When TaNbN2 in P-6, No. 174 (-1.5% biaxial (0001) strain at constant perpendicular cell length) is calculated with LAK, the calculated band gap is 0.00 eV.
We ran HSE06@PBE on GaAlO3 in R3c and found that its calculated band gap is 5.68 eV. When GaAlO3 (alloy, R-3c) is measured, the band gap is 6.45 eV (film, XPS energy-loss onset).
When BaCdBiF in P4/nmm, No. 129 is calculated with GGA-PBEsol, the calculated band gap is 0.16 eV.
When TiWO5 in I4mm, No. 107 (keeping the SnWO5 lattice) is calculated with vdW-DF-cx, the calculated band gap is 0.65 eV.
When SiSn in P63mc is calculated with GGA-PBEsol (remark: doubtful: the gap is so narrow that the bands may be crossed or inverted), the calculated band gap is 0.12 eV.
When rhombohedral BiFeO3 in R3c, No. 161 (-2.25% biaxial strain parallel to (0001)) is calculated with HSE06 hybrid DFT, the calculated band gap is 3.36 eV.
When Li2AgHF2 in P-3m1, No. 164 (+3% biaxial (0001) strain at constant perpendicular cell length) is calculated with WC, the calculated band gap is 0.00 eV.
When ZnGeN2 in R3m (-2% uniaxial strain along [0001]) is calculated with MS2, the calculated band gap is 0.00 eV. Experimentally, unstrained ZnGeN2 (beta-NaFeO2-type orthorhombic, Pna21) has a band gap of 3.4 eV (powder, UV-vis diffuse reflectance).
When Mg3CTe in Pm-3m, No. 221 is calculated with HSE06@PBE, the calculated band gap is 1.45 eV.
When AgZn3 in P-6m2 (+3.6% biaxial strain in the (0001) plane) is calculated with r2SCAN meta-GGA, the calculated band gap is 0.00 eV. As measured, unstrained Ag0.25Zn0.75 (alloy, P63/mmc) has a band gap of 0 eV (a metal, no gap).
When 3R-CuInO2 (+1.5% biaxial strain parallel to (11-20)) is calculated with GGA-PBEsol, the calculated band gap is 0.23 eV.
When a two-dimensional structure of SnZrTaSe6 is calculated with GGA-PBEsol, the calculated band gap is 0.00 eV.
We ran HSE06 hybrid DFT on rutile TiO2 (+1% biaxial strain parallel to (001)) and found that its calculated band gap is 3.39 eV. In experiments on unstrained TiO2 (rutile, P42/mnm), the band gap is 3.0 eV (direct).
When Sr2NbTiO6 in P4/mmm, No. 123 (-3% biaxial strain parallel to (110)) is calculated with GGA-PBEsol, the calculated band gap is 0.00 eV.
When Ba2SrSeO6 in R-3, No. 148 is calculated with PBE0@PBE, the calculated band gap is 5.32 eV.
We ran HSE06@PBE on fluorite CdF2 and found that its calculated band gap is 5.10 eV. As measured, it has a band gap of 8.0 eV (approximate value).
We ran AM05+U on MgZn2O3 in P3m1, No. 156 and found that its calculated band gap is 2.09 eV. Measurements on MgZn2O3 (alloy, P63mc) find a band gap of 3.99 eV (film, optical transmission).
When As2O2Te in R3m, No. 160 is calculated with GGA-PBEsol, the calculated band gap is 0.19 eV.
We ran GW (G0W0 from PBE) on ZnCl2 in P42/nmc, No. 137 and found that its calculated band gap is 6.12 eV.
We ran r2SCAN0 on HfZrGe2O8 in P2, No. 3 (keeping the HfZrTi2O8 lattice) and found that its calculated band gap is 5.93 eV.
When ZnSiN2 in R3m, No. 160 (P = 9 GPa) is calculated with PBEsol+D3, the calculated band gap is 0.81 eV.
We ran PBE0@PBE on Cd3Br4Cl2 in P-1 (-1.2% biaxial strain in the (100) plane) and found that its calculated band gap is 4.83 eV.
When Hf2SSe3 in C2, No. 5 is calculated with GGA-PBE, the calculated band gap is 1.68 eV. Measurements on Hf2SSe3 (alloy, P-3m1) find a band gap of 1.35 eV (300 K, optical absorption edge).
We ran PBE+D3(BJ) on NbSTe in P-3m1 (P3m1 order with 25% unlike pairs) and found that its calculated band gap is 0.00 eV.